When Hf1 O8 Ti3 (C222, no. 21) (under biaxial strain of -1% in the (001) plane) is calculated with GFN1-xTB (tight binding), the volume is 10.6 Å³ per atom.

When Ba2SbNbTe6 (P-3m1) is calculated with hybrid DFT (HSE06), the calculated band gap is 0.00 eV.

We ran GW (G0W0 from PBE) on Cl2 Mg1 (Cmcm, no. 63) and found that its calculated band gap is 6.40 eV. In the lab, Cl2 Mg1 (R-3m) shows a band gap of 9.2 eV.

We ran PBE+D3(BJ) on Ga1 Se1 Te1 Tl1 (R3m, no. 160) (sheared by +2.4% between the [1$\bar{1}$00] and [0001] axes) and found that its energy relative to the unstrained cell is 0.814 meV/atom and its shear stress is 0.377 GPa.

We ran TPSS on Mo2 W3 (Fmmm, no. 69) ((100)-plane biaxial strain: -3.6%, cell clamped out of plane) and found that its density of states within about 0.2 eV of the Fermi level is 0.490 states/eV per atom.

We ran DFT (PBEsol) on hafnon (HfSiO$_4$) and found that its volume is 10.8 Å³ per atom. In the lab, it shows a volume of 10.73 Å³/atom (diffraction).

We ran PBE+U on Ba1 O9 Ta2 V2 (Cmc2$_1$, no. 36) and found that its largest spin moment on one atom is 1.930 μB.

When As1 Fe4 P1 (P4mm, no. 99) is calculated with DFT (PBEsol), the net magnetic moment is 0.00 μB per atom.

When monoclinic MnSb$_2$S$_4$ (C2/m, no. 12) (under biaxial strain of +0.75% in the (001) plane) is calculated with r2SCAN+rVV10, the volume is 23.6 Å³ per atom. Experimentally, unstrained MnSb2S4 (Pnma) has a volume of 22.45 Å³/atom (diffraction).

We ran DFT (PBE) on HfTi2NbN4 (Pmm2) (at 1.5 GPa) and found that its density of states within about 0.2 eV of the Fermi level is 0.399 states/eV per atom.

When B20 CoSi (lattice fixed to that of CoGe) is calculated with DFT (PBEsol), the shear modulus (Hill average) is 79.10 GPa, the Young's modulus (Hill average) is 191.1 GPa, the elastic constant C11 is 192.9 GPa, the elastic constant C12 is 67.32 GPa, the elastic constant C44 is 92.33 GPa and the Poisson's ratio (Hill average) is 0.208. Experiment gives unstrained CoSi (P213) a C11 of 345.3 GPa (single crystal, 300 K), a C12 of 131.3 GPa (single crystal, 300 K) and a C44 of 115.9 GPa (single crystal, 300 K).

When cubic ZrO2 (Fm-3m) is calculated with DFT (PBEsol), the hole mass (harmonic mean over directions) is 0.709 m_e.